Calculated properties

BiCsSr (space group P4/nmm) / r2SCAN+rVV10 / mean atomic volume: 49 Å^3/atom
Hg2O12Sr2U3 (space group P-3m1) / r²SCAN / mean atomic volume: 15 Å^3/atom
BaIr2B2 (space group I4/mmm) / PBE / crystal density: 10.07 g cm⁻³ / formation energy ΔEcp relative to the most competing phases: -38 meV/atom / E_coh: 6.32 eV per atom / density of states at the Fermi level: 0.25 per eV per atom
Cd2Sr (space group P6_3/mmc) / isotropic Eliashberg theory in PBEsol / isotropic Eliashberg Tc: 0.2 K
Nb3Sc2 (space group I4/mmm), wavelength: 633, thickness: 10 / PBE / chroma C*: 4 / solar-weighted absorptance of a planar surface: 36 % / luminous transmittance T_lum at a film thickness of 10 nm: 23 % / spectral width of the hyperbolic region: 0.00 eV
B2S3 (space group R-3c) / HSE06 / computed Eg^dir: 2.32 eV
Cl3GeTl (space group R3c) / r²SCAN / formation energy from the elements: -1.0 eV per atom
IOSb (space group C2/m) / r2SCAN+rVV10 / formation energy from the elements: -0.9 eV per atom
O4Sn3 (space group P2_1/c) / r2SCAN+rVV10, averaged at 300 K / average hole effective mass: 1.59 m_e
Br6CsPb2Rb (space group Pm) / r2SCAN+rVV10 / effective mass of electrons: 0.27 m_e
BF7PbSn (space group P1) / r²SCAN / mean atomic volume: 16 Å^3/atom
B2BaRh2 (space group I4/mmm) / phonons alone in PBEsol, at 300 K / electron mean free path at 300 K: 12.8 nm
BK3P2 (space group C2/c) / r²SCAN / mean atomic volume: 29 Å^3/atom; vs lab value: volume = 29.20 Å³/atom (diffraction)
BiO3Sb (space group P4_1) / PBEsol / crystal density: 8.15 g cm⁻³
B2MoTa2 (space group P4/mbm) / PBEsol, quasi-harmonic to first order / orientationally averaged linear TEC α at T = 300 K (GGA-PBEsol): 4.8 ppm/K / mean linear CTE (300–1000 K, PBEsol): 5.7 ppm/K / GGA-PBEsol mean Grüneisen coefficient at 300 K: 1.54
monoclinic ScOF (space group P21/c) / r2SCAN, averaged at 300 K / average hole effective mass: 1.80 m_e
Nb3RbS6 (space group P-3m1), wavelength: 555, thickness: 200 / r2SCAN, from the optical spectrum / plasma frequency of the Drude term: 2.29 eV
OSSc2 (space group R-3m) / r²SCAN / formation energy from the elements: -2.5 eV per atom
AgTaO3 (space group P4/mbm) / HSE06 / computed band gap: 3.3 eV
OPb (space group Fm-3m) / HSE06 / magnetic moment: 0.0 Bohr magnetons per atom
CuIn3Pb2S7 (space group Cm) / HSE06 / computed band gap: 1.4 eV
Ag2CaO4 (space group I4_1/a) / HSE06 / computed band gap: 2.6 eV
Hg2WO4 (space group C2/c) / HSE06 / computed Eg^dir: 2.78 eV
CaPtP (space group P63/mmc) / r²SCAN / formation energy from the elements: -1.3 eV per atom